Simulation summary

compound  space group  system  theory  remark  result  measured
WVC2  Pmm2  -0.75% biaxial strain in the (100) plane  PET-MAD-S 1.6 (machine-learned potential)  -  cell volume per atom 10 Å³ per atom  -
Fe5Mo3  Im-3m  -  PBEsol  -  D(E) averaged from about 0.2 eV below to about 0.2 eV above EF 1.032 states/eV per atom; electron spin polarization in an energy window around EF 46.36 %; maximum atom-resolved spin moment 2.504 μ_B  -
NiCuAl2  Cm, no. 8  -  PBE  without LO-TO splitting  highest-frequency Γ mode without LO–TO splitting 356 cm-1  -
PbCaSn2O6  P4/mmm, no. 123  -  PBE  -  enthalpy of formation -1.7 eV/atom  -
ordered CdS0.5Se0.5  P3m1, no. 156  biaxial ε∥ = -3%, (0001) plane  Stillinger-Weber (force field)  -  min. optical phonon freq. at Γ (imag. as negative) 85.31 cm-1  -
Co2CS  Pmn2_1, no. 31  biaxial ε∥ = -1%, (010) plane  PBE  -  D(E) averaged from about 0.2 eV below to about 0.2 eV above EF 0.745 states/eV per atom; elastic strain energy 2.408 meV per atom; mean in-plane stress σ∥ (positive = tensile) -3.366 GPa  -
stannite Cu2MnSnS4  I-42m, no. 121  -  LDA  -  magnetic moment 0.6 μB/atom  saturation moment per atom 0.5875 μB (in a saturating field, 1.4 K, vibrating-sample magnetometry)
PdPt3  P4/mmm, no. 123  -  SCAN  -  D(E) averaged from about 0.2 eV below to about 0.2 eV above EF 1.601 states/eV per atom; average Fermi velocity 3.537 10⁵ m/s  -